Computed values

According to MACE-MPA-0+D3(BJ) (machine-learned potential), InAl$_{3}$O$_{6}$ [R$\bar{3}$, no. 148] has an atomic volume of 10.5 Å3/atom.
According to DFT (PBE), CuMnP [P$\bar{6}$2m, no. 189] has an electronic density of states near the Fermi level (within about 0.2 eV) of 0.730 states/eV per atom, a spin polarization P close to the Fermi level of -22.43 % and a largest local magnetic moment (spin contribution) of 1.989 μB.
According to DFT (PBE), Ag2In [P63/mmc] (at 2.5 GPa) has a computed bandgap energy of 0.00 eV.
According to HSEsol, Ba$_{2}$ZnMoO$_{6}$ [Fm$\bar{3}$m, no. 225] has a computed smallest valence-to-conduction band gap at the same k-point of 3.561 eV.
In the lab, AgBr (Fm-3m) at ambient pressure shows a volume of 24.07 Å³/atom (diffraction). At the GFN1-xTB (tight binding) level, rocksalt silver(I) bromide (at p = 2 GPa) shows an atomic volume of 24.3 Å3/atom.
At the DFT (r2SCAN) level, TiRuO4 [P-421m] (+1% uniaxial strain along [001]) shows an electronic density of states near the Fermi level (within about 0.4 eV) of 0.472 states/eV per atom.
According to DFT (r2SCAN), niobium tin carbide MAX phase has an elastic constant C$_{33}$ of 272.4 GPa and an elastic constant C$_{44}$ of 107.1 GPa.
According to DFT (PBEsol), MnNiSb$_{6}$ [C2/m, no. 12] has a magnetic moment per atom of 0.13 μ_B/atom.
According to WC, MnFe [P4/mmm, no. 123] (remark: doubtful) has an electronic density of states near the Fermi level (within about 0.2 eV) of 1.453 states/eV per atom and a mean Fermi velocity ⟨v$_{F}$⟩ of 3.321 10⁵ m/s.
At the DFT (r2SCAN) level, KLiTa$_{2}$O$_{6}$ [R32, no. 155] shows an electron effective mass m* of 0.51 m0.
According to DFT (PBE), NbW [I4$_{1}$/amd, no. 141] has a density of states at the Fermi energy of 0.667 states/eV per atom.
According to DFT (PBE), SbNiO$_{3}$ [R3, no. 146] has a polycrystalline shear wave velocity of 2.938 km s⁻¹ and a Debye temperature from elastic wave velocities of 428.7 K.
According to DFT (r2SCAN), Hf4Al2CN [P-3m1] has an electronic density of states near the Fermi level (within about 0.2 eV) of 0.341 states/eV per atom.
According to WC, TaNbC2 [P-6] has a ΔH$_{f}$ of -0.12 eV atom⁻¹.
According to DFT (PBE), NaBr (sodium bromide) [Pm$\bar{3}$m, no. 221] has an electron effective mass m* of 0.29 m0.
At the DFT (PBE) level, WMoSi$_{4}$ [C2/m, no. 12] (-4.5% equibiaxial strain in (001)) shows a computed bandgap energy of 0.00 eV.